{"formula": "Ni3PdGe2Si2", "sg": "#6", "case": "(100) in-plane biaxial strain of +0.8%", "xc": "PBEsol", "electronic density of states near the Fermi level (within about 0.2 eV) [states/eV per atom]": 0.287, "mean biaxial stress (tension positive) [GPa]": 1.951}
{"formula": "Nb2FeNaO6", "sg": "#123", "xc": "PBEsol", "net magnetization [Bohr magnetons per atom]": 0.33}
{"formula": "GeHfO3", "sg": "#38", "case": "pressurized to 9 GPa", "xc": "PBE0", "calculated band-gap energy [eV]": 4.15}
{"formula": "hexagonal NiSe", "sg": "P63/mmc", "xc": "PBEsol", "electronic density of states near the Fermi level (within about 0.2 eV) [states/eV per atom]": 0.632, "average Fermi velocity [10⁵ m/s]": 4.227}
{"formula": "GeBiSbSe4", "sg": "#119", "xc": "PBEsol", "atomic volume [Å^3/atom]": 26.3}
{"formula": "Sc2YN3", "sg": "I4/mmm", "xc": "PET-OMat-S (machine-learned potential)", "atomic volume [Å^3/atom]": 12.7}
{"formula": "Nb2O2F3", "sg": "#15", "case": "(001) in-plane biaxial strain of +2%", "xc": "PBE", "total energy per atom referenced to zero strain [meV/atom]": 5.486, "mean biaxial stress (tension positive) [GPa]": 3.330}
{"formula": "HfCo2Si2", "sg": "#139", "xc": "LDA (VWN)", "electronic density of states near the Fermi level (within about 0.2 eV) [states/eV per atom]": 0.507}
{"formula": "RuCo2NiSi4", "sg": "R-3m", "case": "-3.6% uniaxial strain along [11-20]", "xc": "PBEsol", "electronic density of states near the Fermi level (within about 0.2 eV) [states/eV per atom]": 0.400}
{"formula": "L12 Pt3Mn", "xc": "r2SCAN", "atomic volume [Å^3/atom]": 15.0, "lab value": "volume 14.80 Å³/atom (diffraction)"}
{"formula": "MoSTe", "sg": "#186", "xc": "PBE", "remark": "doubtful: it includes the strain energy of another functional's geometry", "formation energy [eV atom⁻¹]": -0.49}
{"formula": "TiZrSr2O6", "sg": "#99", "xc": "LDA", "formation energy [eV atom⁻¹]": -3.61}
{"formula": "elpasolite cesium lithium yttrium chloride", "sg": "#225", "case": "uniaxial ε_[110] = +2%, ε⊥ = 0", "xc": "GLLB-SC", "remark": "doubtful", "hole eff. mass (directional harmonic avg.) [mₑ]": 1.936}
{"formula": "Ge2BC2", "sg": "#139", "xc": "PBEsol", "calculated band-gap energy [eV]": 0.00}
{"formula": "Zr2HfN3", "sg": "#65", "xc": "r2SCAN", "remark": "doubtful: it includes the strain energy of another functional's geometry", "formation energy [eV atom⁻¹]": -1.98}
{"formula": "double perovskite barium indium tantalate", "xc": "MACE-MPA-0 (machine-learned potential)", "formation energy [eV atom⁻¹]": -2.82}